Task: estimate the DFT-PBEsol result for the Nb2Mn(0001) surface (P-3m1, no. 164) (t_film = 14.2 Å) (remark: doubtful: it includes the strain energy of another functional's geometry).
Answer: surface formation energy 2.69 J/m²

Task: estimate the DFT-PBE result for the V_Mg⁰ defect in CaMgHf2P4 (P4/mmm, no. 123) (calculated in a cell of 32 atoms).
Answer: average outward displacement of the defect's nearest neighbors -0.036 angstrom and max. displacement of host atoms 0.108 angstrom

Q: What does HSE06@PBE give for InGa3Al2N6 (R3, no. 146)?
A: The computed maximum bandgap in the neighbourhood of the Fermi energy is 3.224 eV and the computed occupied-unoccupied gap is 3.224 eV.

Q: What does DFT (LDA) give for an isolated sheet of TaSSe (R3m, no. 160) (2 monolayers)?
A: The computed bandgap energy is 0.00 eV.
Measurements on bulk TaSSe (1T, P-3m1) find a band gap of 0 eV (a metal, no gap).

Q: What does DFT-PBEsol give for the Zr_Ru defect in 4H-BaRuO3 (P63/mmc, no. 194) (1/8 substitution)?
A: The mean density of states in a window of roughly ±0.4 eV centred on EF is 0.560 states/eV per atom.

Task: estimate the revPBE result for a (0001) surface slab of VSi2 (approx. thickness 8 Å, W instead of the outermost V).
Answer: mean density of states in a window of roughly ±0.2 eV centred on EF 0.545 states/eV per atom

Task: estimate the DFT-r2SCAN result for the N_i⁰ defect in ordered Sc0.25Ga0.25Al0.5N (Pm, no. 6) (supercell size: 32 atoms, reference: pure elements).
Answer: defect formation enthalpy ΔHf 3.08 eV

Q: What does DFT-PBEsol give for the (110) surface of GeSiO4 (C2221) (15.2 Å film) (remark: doubtful: it includes the strain energy of another functional's geometry)?
A: The surface formation energy is 0.86 J/m².

Task: estimate the DFT-PBE result for the PtNiGeSi(100) surface (Pmn21, no. 31) (t_film = 3.5 Å).
Answer: mean distance to the closest neighbouring atom 2.388 angstrom, slab thickness between the outermost nuclei 2.948 angstrom and smallest interatomic separation 2.346 angstrom

Task: estimate the DFT-r2SCAN result for the V_O⁰ defect (site 2 of 2) in Li3Al2GaO6 (C2/m, no. 12) (calculated in a cell of 48 atoms).
Answer: average outward displacement of the defect's nearest neighbors 0.014 angstrom and max. displacement of host atoms 0.396 angstrom

Task: estimate the Stillinger-Weber (force field) result for the zinc blende CdS(110) surface (F-43m, no. 216) (t_film = 18.6 Å).
Answer: surface formation energy 0.92 J/m²

Q: What does DFT-PBEsol give for the Hf_Zr⁰ defect in a sheet of ordered Hf0.5Zr0.5S2 (calculated in a cell of 36 atoms)?
A: The thickness t measured between outermost atomic centres is 2.898 angstrom, the average outward displacement of the defect's nearest neighbors is -0.021 angstrom and the max. displacement of host atoms is 0.022 angstrom.

Task: estimate the r2SCAN+rVV10 result for Ca2FeO3Cl (P4/nmm, no. 129).
Answer: largest local magnetic moment (spin contribution) 3.902 μB
In the lab, it shows an ordered moment of 3.89 μB (for Fe, 4 K, neutron powder diffraction).

Q: What does DFT-r2SCAN give for ordered PtPdTe3.5S0.5 (Cm, no. 8) (closely spaced impurity pair)?
A: The mean density of states in a window of roughly ±0.4 eV centred on EF is 0.400 states/eV per atom.

Task: estimate the DFT-r2SCAN result for the Hf_V defect (3-fold site) in V5B2Si (Fmmm, no. 69) (1/20 substitution).
Answer: substitution energy E_sub 1.06 eV

Task: estimate the DFT-PBEsol result for the V_Mn⁰ defect in beta-MnO2 (calculated in a cell of 24 atoms).
Answer: mean density of states in a window of roughly ±0.4 eV centred on EF 0.480 states/eV per atom, spin polarization around the Fermi energy -15.10 %, net spin magnetisation per cell 3.471 μB and largest local magnetic moment (spin contribution) 2.249 μB